{"compound": "wurtzite magnesium telluride", "space_group": "P6₃mc, #186", "system": "at the r2SCAN+rVV10 geometry", "method": "RPA", "E_form [eV atom⁻¹]": -1.10, "experimental value": "formation enthalpy -208 kJ/mol (powder, tabulated experimental enthalpy)"}
{"compound": "Ca4PrO(BO3)3", "space_group": "Cm", "method": "r2SCAN", "E_form [eV atom⁻¹]": -3.20}
{"compound": "antifluorite Li2Se", "space_group": "Fm-3m", "method": "rVV10", "E_form [eV atom⁻¹]": -1.30, "experimental value": "formation enthalpy -419.2 kJ/mol (298.15 K)"}
{"compound": "A15 Ti₃Ir", "method": "PBE+D3", "E_form [eV atom⁻¹]": -0.59}
{"compound": "CaI₂ (calcium diiodide)", "space_group": "P3̄m1, #164", "method": "BLYP", "remark": "it relaxed far from the starting structure", "E_form [eV atom⁻¹]": -1.75, "experimental value": "formation enthalpy -535.9 kJ/mol (298 K)"}
{"compound": "Tl₃PS₄ (thallium tetrathiophosphate)", "space_group": "Pnma, #62", "method": "revPBE", "remark": "it relaxed far from the starting structure", "E_form [eV atom⁻¹]": -0.43}
{"compound": "defect chalcopyrite HgIn2Te4", "space_group": "I-4", "method": "HSE06, corrected for spin-orbit coupling", "E_form [eV atom⁻¹]": -0.42}
{"compound": "CoSn-type RhPb", "method": "BEEF-vdW", "E_form [eV atom⁻¹]": -0.04, "experimental value": "formation enthalpy -33 kJ/mol (high-temperature direct synthesis calorimetry)"}